r2SCAN+rVV10 run on RaSn(BO3)2 in #148 finished: formation energy = -2.6 eV/atom
DFT-r2SCAN run on CaCu in #63 finished: formation energy = -0.1 eV/atom
r2SCAN+rVV10 run on MgCd2Sb2 in #164 finished: formation energy = -0.2 eV/atom
DFT-r2SCAN run on SrLa4Ti4O15 in P3c1 finished: formation energy = -3.6 eV/atom
r2SCAN+rVV10 run on CuBr in #225 finished: formation energy = -0.2 eV/atom; vs experimental value: CuBr (A): formation enthalpy -0.542 eV/atom (298 K)
r2SCAN+rVV10 run on Rb3(NO2)I2 in #5 finished: formation energy = -1.4 eV/atom
r2SCAN+rVV10 run on CsAlGeSe4 in #82 finished: formation energy = -0.9 eV/atom
DFT-r2SCAN run on Re2RuB in Cmcm finished: formation energy = -0.2 eV/atom
DFT-r2SCAN run on PbInBr3 in R-3 finished: formation energy = -0.9 eV/atom
DFT-r2SCAN run on HfCoGe in #189 finished: formation energy = -0.6 eV/atom
r2SCAN+U run on SrCo2O4 in #11 finished: formation energy = -1.8 eV/atom
DFT-HSE06 run on Ba2MgPdH6 in #225 finished: formation energy = -0.5 eV/atom
DFT-r2SCAN run on L12 TiPd3 in #221 finished: formation energy = -0.6 eV/atom; vs experimental value: TiPd3 (P63/mmc): formation enthalpy -260 kJ/mol
DFT-PBEsol run on K3Au3P2 in #166 finished: formation energy = -0.5 eV/atom
DFT-r2SCAN run on CaAu2Ge2 in #139 finished: formation energy = -0.5 eV/atom
DFT-r2SCAN run on LaCuBeSi2 in #119 finished: formation energy = -0.5 eV/atom
DFT-r2SCAN run on CaSiH in #63 finished: formation energy = -0.5 eV/atom
DFT-r2SCAN run on Th2PON in #38 finished: formation energy = -2.5 eV/atom
r2SCAN+rVV10 run on Al9BAsN9 in #156 finished: formation energy = -1.5 eV/atom
rev-vdW-DF2 run on ilmenite-type CdGeO3 finished: formation energy = -1.6 eV/atom
DFT-r2SCAN run on SrAs2O6 in #162 finished: formation energy = -1.9 eV/atom
r2SCAN+rVV10 run on AlHf2N3 in #160 finished: formation energy = -1.6 eV/atom
r2SCAN+rVV10 run on stibioclaudetite (SbAsO3) in #14 finished: formation energy = -1.4 eV/atom
vdW-DF-cx run on Ge5Te4I2 in #164 finished: formation energy = -0.1 eV/atom